First-principles data

With DFT (PBE), we obtain for MgZnF4 (P-421m) (-1% biaxial strain in the (001) plane) a unit cell dimension a of 4.699 angstrom, a c of 6.321 angstrom, a density of 3.942 g/cm^3, an average nearest-neighbor distance of 2.016 angstrom, a shortest Mg nearest-neighbour distance of 2.005 angstrom and a distance from magnesium to the furthest atom in its first coordination sphere of 2.024 angstrom.
Calculations on Zn2SbBr (No. 166) with r2SCAN meta-GGA yield a unit cell dimension a of 4.066 angstrom, a c of 19.80 angstrom, a density of 5.841 g/cm^3 and an average nearest-neighbor distance of 2.801 angstrom.
With DFT (PBE), we obtain for W2Ag (No. 69) (+1.5% uniaxial strain along [100]) a unit cell dimension a of 3.244 angstrom, a unit-cell parameter b of 4.395 angstrom, a c of 13.99 angstrom, a density of 15.83 g/cm^3, an average nearest-neighbor distance of 2.732 angstrom and a shortest W nearest-neighbour distance of 2.732 angstrom.
Measurements on FeOCl (Pmmn) find a density of 3.606 g/cm³ (single crystal, X-ray density). With rVV10, we obtain for FeOCl (No. 13) a unit cell dimension a of 3.410 angstrom, a unit-cell parameter b of 7.797 angstrom, a c of 4.958 angstrom, a density of 3.663 g/cm^3, an average nearest-neighbor distance of 2.064 angstrom and a β (conventional cell) of 132.5 deg.
In the lab, LaAs (NaCl type (B1), Fm-3m) at ambient pressure shows a = 6.13 Å. With DFT (PBEsol), we obtain for rock-salt LaAs (Fm-3m) (at 1 GPa) a unit cell dimension a of 6.085 angstrom, a density of 6.303 g/cm^3, an average nearest-neighbor distance of 3.043 angstrom, a shortest La nearest-neighbour distance of 3.043 angstrom, a distance from lanthanum to the furthest atom in its first coordination sphere of 3.043 angstrom and a relative volume change of -1.340 %.
Calculations on RuMo2Si6 (P-3m1) (at 3 GPa) with r2SCAN meta-GGA yield a unit cell dimension a of 3.635 angstrom, a c of 11.84 angstrom, a density of 5.657 g/cm^3, an average nearest-neighbor distance of 2.446 angstrom, a shortest Ru nearest-neighbour distance of 2.418 angstrom and a distance from ruthenium to the furthest atom in its first coordination sphere of 2.432 angstrom.
With PBE+U, we obtain for Na4CrFe3O8 (No. 2) a unit cell dimension a of 5.285 angstrom, a unit-cell parameter b of 5.689 angstrom and a c of 6.110 angstrom.
When unstrained HfTiO4 (Pbcn) is measured, the density is 7.21 g/cm³. Calculations on HfTiO4 (No. 119) (+1.2% biaxial strain in the (001) plane) with DFT (PBEsol) yield a unit cell dimension a of 3.925 angstrom, a c of 9.869 angstrom, a density of 6.344 g/cm^3, an average nearest-neighbor distance of 1.982 angstrom, a shortest Hf nearest-neighbour distance of 2.027 angstrom and a distance from hafnium to the furthest atom in its first coordination sphere of 2.119 angstrom.
With DFT (PBEsol), we obtain for La2S2Te (No. 139) a unit cell dimension a of 4.533 angstrom, a c of 14.10 angstrom, a density of 5.383 g/cm^3, an average nearest-neighbor distance of 2.951 angstrom, a shortest S nearest-neighbour distance of 2.749 angstrom and a distance from sulfur to the furthest atom in its first coordination sphere of 2.749 angstrom.
With r2SCAN meta-GGA, we obtain for Zn2InAl3O8 (No. 166) (at 4 GPa) a unit cell dimension a of 5.745 angstrom, a c of 14.75 angstrom, a density of 5.371 g/cm^3, an average nearest-neighbor distance of 1.932 angstrom, a shortest Zn nearest-neighbour distance of 1.958 angstrom and a distance from zinc to the furthest atom in its first coordination sphere of 2.022 angstrom.
Calculations on YAg4In (No. 216) with DFT-LDA yield a unit cell dimension a of 7.662 angstrom, a density of 9.380 g/cm^3, an average nearest-neighbor distance of 2.864 angstrom, a shortest Ag nearest-neighbour distance of 2.708 angstrom and a distance from silver to the furthest atom in its first coordination sphere of 2.710 angstrom.
With r2SCAN meta-GGA, we obtain for Zr2Ti2CN3 (No. 166) (+1.5% biaxial strain in the (0001) plane) a unit cell dimension a of 3.193 angstrom, a c of 30.50 angstrom, a density of 6.146 g/cm^3, an average nearest-neighbor distance of 2.227 angstrom, a shortest C nearest-neighbour distance of 2.184 angstrom and a distance from carbon to the furthest atom in its first coordination sphere of 2.184 angstrom.
Calculations on ZnSn2GeO4 (No. 8) (-2.4% biaxial strain in the (100) plane) with DFT (PBE) yield a unit cell dimension a of 5.508 angstrom, a unit-cell parameter b of 5.328 angstrom, a c of 9.201 angstrom, a density of 5.580 g/cm^3, an average nearest-neighbor distance of 2.047 angstrom and a shortest Zn nearest-neighbour distance of 2.053 angstrom.
Calculations on InGaPSb (P3m1) with DFT (PBE) yield a unit cell dimension a of 4.291 angstrom, a c of 21.20 angstrom, a density of 4.970 g/cm^3 and an average nearest-neighbor distance of 2.554 angstrom.
With DFT (PBE), we obtain for a freestanding sheet of GeSb2Te4 a unit cell dimension a of 4.267 angstrom, an average nearest-neighbor distance of 2.989 angstrom and a separation of the outermost nuclei along the surface normal of 11.16 angstrom.
With DFT (PBEsol), we obtain for Cu3Mg2CdSb4 (P-42m) (at 4 GPa) a unit cell dimension a of 5.864 angstrom, a c of 6.584 angstrom, a density of 6.152 g/cm^3, an average nearest-neighbor distance of 2.622 angstrom, a shortest Sb nearest-neighbour distance of 2.528 angstrom and a distance from antimony to the furthest atom in its first coordination sphere of 2.842 angstrom.
With PBE+D3(BJ), we obtain for TiMoS4 (No. 187) (at 2 GPa) a unit cell dimension a of 3.198 angstrom, a c of 11.57 angstrom, a density of 4.406 g/cm^3, an average nearest-neighbor distance of 2.401 angstrom, a shortest Ti nearest-neighbour distance of 2.395 angstrom and a distance from titanium to the furthest atom in its first coordination sphere of 2.395 angstrom.
As measured, unstrained W2C (P-31m) has a = 5.19, c = 4.724 Å (neutron powder diffraction). As measured, unstrained W2C (hexagonal) has a density of 17.3 g/cm³ (theoretical density, approximate). Calculations on W2C (P-31m) (+1.5% biaxial strain in the (0001) plane) with r2SCAN meta-GGA yield a unit cell dimension a of 5.312 angstrom, a c of 4.679 angstrom, a density of 16.54 g/cm^3, an average nearest-neighbor distance of 2.116 angstrom, a shortest W nearest-neighbour distance of 2.112 angstrom and a distance from tungsten to the furthest atom in its first coordination sphere of 2.130 angstrom.
Measurements on SrZrO3 (Pnma) find a density of 5.48 g/cm³. With DFT (PBEsol), we obtain for SrZrO3 (No. 74) a unit cell dimension a of 5.801 angstrom, a unit-cell parameter b of 8.145 angstrom, a c of 5.821 angstrom, a density of 5.477 g/cm^3, an average nearest-neighbor distance of 2.170 angstrom and a shortest interatomic distance involving Zr of 2.089 angstrom.
Calculations on Ta2MoOs (No. 225) with DFT (PBE) yield a unit cell dimension a of 6.408 angstrom, a density of 16.36 g/cm^3, an average nearest-neighbor distance of 2.775 angstrom, a shortest Mo nearest-neighbour distance of 2.775 angstrom and a distance from molybdenum to the furthest atom in its first coordination sphere of 2.775 angstrom.
Calculations on SnWO5 (No. 26) (-1% uniaxial strain along [001]) with r2SCAN meta-GGA yield a unit cell dimension a of 3.437 angstrom, a unit-cell parameter b of 11.87 angstrom, a c of 5.381 angstrom, a density of 5.787 g/cm^3, an average nearest-neighbor distance of 1.845 angstrom and a shortest O nearest-neighbour distance of 1.708 angstrom.
With DFT (PBE), we obtain for a sheet of BiSb5Te9 (-2% uniaxial strain in its plane, at right angles to a shortest lattice vector) a unit cell dimension a of 4.352 angstrom, a unit-cell parameter b of 22.09 angstrom, an average nearest-neighbor distance of 3.039 angstrom, a separation of the outermost nuclei along the surface normal of 7.551 angstrom, a shortest Sb nearest-neighbour distance of 2.978 angstrom and a distance from antimony to the furthest atom in its first coordination sphere of 3.223 angstrom.
With DFT (PBEsol), we obtain for NbW2Si6 (No. 69) (-1% uniaxial strain along [001]) a unit cell dimension a of 4.558 angstrom, a unit-cell parameter b of 7.942 angstrom, a c of 13.53 angstrom, a density of 8.530 g/cm^3, an average nearest-neighbor distance of 2.605 angstrom and a shortest W nearest-neighbour distance of 2.597 angstrom.
When unstrained Ge2Bi2Te5 (trigonal, P-3m1) is measured, the density is 7.244 g/cm³ (from X-ray cell). With DFT (PBEsol), we obtain for Ge2Bi2Te5 (Cm) (-1% uniaxial strain along [010]) a unit cell dimension a of 13.57 angstrom, a unit-cell parameter b of 6.037 angstrom, a c of 9.570 angstrom, a density of 7.138 g/cm^3, an average nearest-neighbor distance of 2.872 angstrom and a shortest Te nearest-neighbour distance of 2.743 angstrom.